ordered HgS0.4Te0.6 (Imm2, no. 44) (on the lattice of Cd5S2Te3) was studied in HSE06, where its calculated bandgap energy equals 0.00 eV. Within r2SCAN+D3(BJ), zinc aluminum tin nitride (ZnAl2SnN4) (I-4, no. 82) is found to have a hole effective mass (harmonic mean over directions) of 0.599 m₀. Nb2HfSi2C5 (R3m, no. 160) was studied in r2SCAN, where its cell volume per atom equals 13.0 A^3/atom. W2HfSiC4 (P3m1, no. 156) was studied in PBEsol, where its formation enthalpy equals 0.25 eV per atom. thallium gold iodide (TlAuI2) (C2/m, no. 12) (+0.5% uniaxial strain along [001]) was studied in r2SCAN, where its unit-cell parameter b equals 6.183 Å, its lattice constant c equals 6.402 Å, its volumetric mass density equals 6.431 g/cm^3, its average distance from each atom to its closest neighbor equals 2.732 Å, its shortest I nearest-neighbour distance equals 2.576 Å and its largest I–ligand distance in the first coordination shell equals 2.576 Å. Within PBEsol, Pb3SeTe2 (P-3m1, no. 164) (remark: without LO-TO splitting) is found to have an ω_max(Γ) of 130 1/cm. Within HSE06, intermetallic ZrCdGa2 (P4/mmm, no. 123) is found to have a formation enthalpy of -0.43 eV per atom. intermetallic HfZr2 (P6/mmm, no. 191) (-1.5% biaxial strain in the (0001) plane) was studied in PBEsol, where its cell volume per atom equals 21.3 A^3/atom. Within PBEsol+DMFT, Hf4PdZn (Cmmm) is found to have a max. long-lived d moment (PM state) of 0.000 μB, a maximum short-time (τ = 0) d-shell moment of 0.781 μB and a quasiparticle mass enhancement of 1.002. As measured, unstrained ZnO (P63mc) has a volume of 11.90 Å³/atom (298 K, diffraction). Within AM05, wurtzite ZnO (P63mc) (-0.75% biaxial strain in the (10-10) plane) is found to have a cell volume per atom of 11.8 A^3/atom. Within TPSS, MgZnSe2 (Pmn21) is found to have a calculated smallest valence-to-conduction band gap at the same k-point of 1.972 eV. Ga2SeS (R3m) was studied in r2SCAN+D3(BJ), where its cell volume per atom equals 22.9 A^3/atom.